First-principles data

We ran r2SCAN on CaMgPd2Si2 [P-3m1] (+0.5% uniaxial strain along [11-20]) and found that its cell volume per atom is 18 A^3/atom.
We ran HSE06 on CaCu2Ga [R-3m] and found that its cell volume per atom is 20 A^3/atom.
We ran HSE06 on NiB4 [R-3m] (-1.6% biaxial strain in the (0001) plane) and found that its cell volume per atom is 7 A^3/atom.
When TaPtS2Se2 [Cm] is calculated with r2SCAN+D3(BJ), the cell volume per atom is 21 A^3/atom.
When dry ice (CO2) is calculated with HSE06+D3, the cell volume per atom is 15 A^3/atom. Experiment gives it a volume of 14.82 Å³/atom (150 K, diffraction).
When Pb7Se3Te4 [R-3m] (R-3m order with 29% unlike pairs) is calculated with PBEsol, the cell volume per atom is 31 A^3/atom.
When Hf3Pt [Pm-3n] is calculated with SOGGA, the cell volume per atom is 19 A^3/atom.
When LaNbO4 [I41/amd] is calculated with SevenNet-l3i5+D3(BJ) (machine-learned potential), the cell volume per atom is 17 A^3/atom. In the lab, LaNbO4 (C2/c) shows a volume of 13.85 Å³/atom (diffraction).
When Sc3VCo4 [P4/mmm] is calculated with SevenNet-0 (machine-learned potential), the cell volume per atom is 14 A^3/atom.
We ran HSE06+D3(BJ) on C5H4Cl2OS2 [C2/c] and found that its cell volume per atom is 14 A^3/atom.
When ordered Sr0.5Ca0.5O [R-3m] is calculated with PBEsol, the cell volume per atom is 15 A^3/atom.
When KTlCa2Br6 [R3] is calculated with PBEsol, the cell volume per atom is 34 A^3/atom.